Simulation summary

HSE06 hybrid DFT run on CsCrAs2O7 (P21/c) finished: calculated lowest direct bandgap = 4.37 eV
GW (G₀W₀@r2SCAN) run on rhombohedral La3YZr4O14 (R-3m) finished: calculated lowest direct bandgap = 5.76 eV, QP weight at the VBM = 0.77, Z(CBM) = 0.82, calculated band gap in the presence of spin-orbit coupling = 5.73 eV, calculated direct band gap with SOC = 5.73 eV
HSE06 hybrid DFT run on trigonal CsKGeF6 (P312) finished: calculated lowest direct bandgap = 8.19 eV, calculated band gap in the presence of spin-orbit coupling = 8.19 eV
HSE06 hybrid DFT run on Ra2PtH6 (Cmce) finished: calculated lowest direct bandgap = 3.02 eV, calculated band gap in the presence of spin-orbit coupling = 2.87 eV, calculated direct band gap with SOC = 2.90 eV
HSE06 hybrid DFT run on tetragonal CaCu2F12 (P-4m2) finished: calculated lowest direct bandgap = 2.07 eV, calculated band gap in the presence of spin-orbit coupling = 2.06 eV
HSE06 hybrid DFT run on Cs3Pb2Cl7 (I4/mmm) finished: calculated lowest direct bandgap = 3.10 eV, calculated band gap in the presence of spin-orbit coupling = 2.07 eV, calculated direct band gap with SOC = 2.07 eV
HSE06 hybrid DFT run on monoclinic KSbOSe (Cc) finished: calculated lowest direct bandgap = 2.61 eV, calculated band gap in the presence of spin-orbit coupling = 2.34 eV, calculated direct band gap with SOC = 2.56 eV
r2SCAN+U run on rhombohedral SrFeSn(PO4)3 (R-3) finished: calculated lowest direct bandgap = 3.14 eV, calculated band gap in the presence of spin-orbit coupling = 3.12 eV
HSE06 hybrid DFT run on orthorhombic PbZnSiO4 (Pna21) finished: calculated lowest direct bandgap = 4.64 eV, calculated band gap in the presence of spin-orbit coupling = 4.06 eV, calculated direct band gap with SOC = 4.42 eV
HSE06 hybrid DFT run on rhombohedral CaYbAsCl (R3m) finished: calculated lowest direct bandgap = 1.50 eV, calculated band gap in the presence of spin-orbit coupling = 0.86 eV, calculated direct band gap with SOC = 0.97 eV
r2SCAN+U run on monoclinic vanadium(III) phosphate (Cc) finished: calculated lowest direct bandgap = 1.98 eV
HSE06 hybrid DFT run on shortite Na2Ca2(CO3)3 finished: calculated lowest direct bandgap = 6.66 eV, calculated band gap in the presence of spin-orbit coupling = 6.66 eV; vs expt.: optical gap = 6.05 eV (powder, UV cutoff edge in diffuse reflectance)
r2SCAN meta-GGA run on cubic GdPtSb (F-43m) finished: calculated lowest direct bandgap = 0.38 eV, calculated band gap in the presence of spin-orbit coupling = 0.20 eV
GW (G₀W₀@r2SCAN) run on cubic GeAs4Se8 (F-43m) finished: calculated lowest direct bandgap = 1.44 eV, QP weight at the VBM = 0.75, Z(CBM) = 0.76, calculated band gap in the presence of spin-orbit coupling = 0.91 eV, calculated direct band gap with SOC = 1.40 eV
HSE06 hybrid DFT run on low-temperature monoclinic barium bismuthate (P21/c) finished: calculated lowest direct bandgap = 1.79 eV, calculated band gap in the presence of spin-orbit coupling = 0.60 eV, calculated direct band gap with SOC = 1.71 eV
HSE06 hybrid DFT run on monoclinic ThBr3Cl (C2/m) finished: calculated lowest direct bandgap = 4.22 eV, calculated band gap in the presence of spin-orbit coupling = 4.21 eV, calculated direct band gap with SOC = 4.21 eV
HSE06 hybrid DFT run on Rb3HoY2Te6 (C2/m) (remark: 4f levels left out) finished: calculated lowest direct bandgap = 2.66 eV, calculated band gap in the presence of spin-orbit coupling = 1.70 eV, calculated direct band gap with SOC = 2.54 eV
HSE06 hybrid DFT run on hexagonal KLuPo2 (P63/mmc) finished: calculated lowest direct bandgap = 2.13 eV, calculated band gap in the presence of spin-orbit coupling = 0.85 eV, calculated direct band gap with SOC = 1.23 eV
r2SCAN+U+rVV10 run on rhombohedral Na2SrMnI6 (R3) finished: calculated lowest direct bandgap = 3.84 eV, calculated band gap in the presence of spin-orbit coupling = 3.53 eV
HSE06 hybrid DFT run on monoclinic Cs3Sm2BiTe6 (C2/m) (remark: 4f levels left out) finished: calculated lowest direct bandgap = 2.79 eV
HSE06 hybrid DFT run on tetragonal Na4CP2O7·2H2O (P-4) finished: calculated lowest direct bandgap = 3.81 eV, calculated band gap in the presence of spin-orbit coupling = 3.79 eV
r2SCAN+rVV10 run on RbAuSiS3 (C2/m) finished: calculated lowest direct bandgap = 2.41 eV, calculated band gap in the presence of spin-orbit coupling = 2.00 eV
HSE06 hybrid DFT run on monoclinic Ag3Fe2Br8 (C2/m) finished: calculated lowest direct bandgap = 1.31 eV
HSE06 hybrid DFT run on CsLi3Cl4 (Cmcm) finished: calculated lowest direct bandgap = 6.77 eV, calculated band gap in the presence of spin-orbit coupling = 6.76 eV
GW (G₀W₀@r2SCAN) run on monoclinic CaTiGe2O7 (C2) finished: calculated lowest direct bandgap = 5.73 eV, QP weight at the VBM = 0.76, Z(CBM) = 0.74, calculated band gap in the presence of spin-orbit coupling = 5.68 eV, calculated direct band gap with SOC = 5.73 eV
HSE06 hybrid DFT run on monoclinic CH5N7O3 (C2/c) finished: calculated lowest direct bandgap = 5.24 eV, calculated band gap in the presence of spin-orbit coupling = 5.13 eV
HSE06 hybrid DFT run on cubic RbSrCoH6 (F-43m) finished: calculated lowest direct bandgap = 4.33 eV, calculated band gap in the presence of spin-orbit coupling = 4.27 eV
HSE06 hybrid DFT run on monoclinic CaCr2F10 (C2) finished: calculated lowest direct bandgap = 3.47 eV
HSE06 hybrid DFT run on orthorhombic Tl2PO3 (Pbca) finished: calculated lowest direct bandgap = 3.62 eV, calculated band gap in the presence of spin-orbit coupling = 3.32 eV, calculated direct band gap with SOC = 3.47 eV
HSE06 hybrid DFT run on K3CeDy3Se8 (R-3m) (remark: 4f levels left out) finished: calculated lowest direct bandgap = 2.04 eV
HSE06 hybrid DFT run on SrCa4Co2N4 (P4/ncc) finished: calculated lowest direct bandgap = 1.73 eV
HSE06 hybrid DFT run on monoclinic lithium dysprosium tetraphosphate (C2/c) (remark: 4f levels left out) finished: calculated lowest direct bandgap = 8.13 eV